DFT results

| formula | space group | case | experiment | functional | result |
|---|---|---|---|---|---|
| PuCoC2 | Amm2 | +2.25% biaxial strain in the (001) plane | - | CHGNet 0.3.0 (machine-learned potential) | lowest optical phonon at the zone centre (negative if imaginary) 113.4 cm⁻¹ |
| W3Ir2Ni | P4/mmm | - | - | HSE03 | density of states within about 0.2 eV of the Fermi level 0.482 states/eV per atom; shear modulus (Hill average) 177.9 GPa; Young's modulus (Hill average) 453.5 GPa; elastic constant C11 686.1 GPa; elastic constant C12 110.2 GPa; elastic constant C13 225.5 GPa |
| HgSe | R3m | - | HgSe (F-43m): volume = 28.15 Å³/atom (diffraction) | N12 | volume 29.6 Å³ per atom |
| Fe6PtPdNi2 intermetallic | P4mm | under biaxial strain of -4.5% in the (001) plane | - | DFT (PBEsol) | volume 11.8 Å³ per atom |